DFT-PBEsol predicts that Sc4In3N7 (I4/mmm) (at 6 GPa) has a V/N of 11.5 A^3/atom.
DFT-PBEsol predicts that Sr<sub>2</sub>W<sub>3</sub>O<sub>8</sub> (C2/m) (-3.6% (010) biaxial strain) has a V/N of 12.6 A^3/atom.
EAM (force field) gives NiPd<sub>3</sub> (P4/nmm) a V/N of 13.9 A^3/atom.
rVV10 gives C<sub>2</sub>N<sub>4</sub>O<sub>4</sub>S<sub>3</sub> (C2/c) a V/N of 14.8 A^3/atom. As measured, C2N4O4S3 (C2/c) has a volume of 15.61 Å³/atom (293 K, diffraction).